Calculated properties

[vdW-DF-C09] ZrSSe, two-dimensional (2D) nanosheet, under an in-plane biaxial strain of +1.6% (remark: doubtful): electron affinity = 5.06 eV
[PBEsol] Co3Au3Sn2 in P-6m2, no. 187, -1.5% biaxial strain parallel to (0001): density of states within about 0.2 eV of the Fermi level = 1.150 states/eV per atom, spin polarisation near the Fermi level = -59.34 %, largest spin moment on one atom = 1.091 μB, energy relative to the unstrained cell = 3.689 meV/atom, mean in-plane stress, positive in tension = -2.413 GPa
[PET-MAD-S 1.6 (machine-learned potential)] CdHgTe2 in P-6m2, started as Amm2: volume = 34.5 Å³ per atom
[SevenNet-l3i5+D3(BJ) (machine-learned potential)] InAlO3 in R3m, no. 160: formation energy = -2.34 eV per atom
[BLYP] PtMoTe4, two-dimensional (2D) nanosheet: net magnetic moment = 0.11 μB per atom
[LDA] ordered WSe0.25Te1.75 in Pm, no. 6, -3% biaxial strain parallel to (001): energy relative to the unstrained cell = 25.55 meV/atom, mean in-plane stress, positive in tension = -6.195 GPa
[r2SCAN] Ta2NbP3 in P-62m, no. 189: formation energy = -0.47 eV per atom
[PBEsol] KLaHfPbO6 in F-43m, no. 216: density = 7.699 g/cm³, mean distance to the nearest neighbour = 2.218 Å, lattice constant a = 8.287 Å, mean distance from the Pb site to its 6 nearest neighbours = 2.115 Å
[MACE-MPA-0+D3(BJ) (machine-learned potential)] NaCl-type AgCl, +1.5% uniaxial deformation along [110], cell otherwise fixed: energy relative to the unstrained cell = 0.812 meV/atom, uniaxial stress, positive in tension = 0.806 GPa
[PBE] ordered ZnS0.875Se0.125 in P3m1, no. 156: lattice constant a = 3.873 Å, lattice constant c = 25.34 Å, density = 4.170 g/cm³, mean distance to the nearest neighbour = 2.363 Å
[PBE+SOC] HfSiC2 in P63mc, no. 186: computed smallest direct gap = 1.003 eV
[r2SCAN] ScBi2S4I in P4/mmm, no. 123: formation energy = -0.76 eV per atom
[PBEsol] AlSb in F-43m, -1.6% uniaxial strain along [110]: computed band gap = 1.05 eV [measured: unstrained AlSb (F-43m): band gap 1.68 eV (27 K)]
[PBEsol] B2Al3P4As in R3m, no. 160: bulk modulus = 98 GPa
[PET-OMat-S (machine-learned potential)] HfV3O8 in Immm, no. 71 (remark: without LO-TO splitting): highest zone-center phonon frequency = 786 cm⁻¹
[PBEsol] Al6P3As2Sb in Cm, no. 8 (remark: doubtful: it relaxed to a cell whose proportions differ from the given one's by over 8%): hole mass (harmonic mean over directions) = 0.285 m_e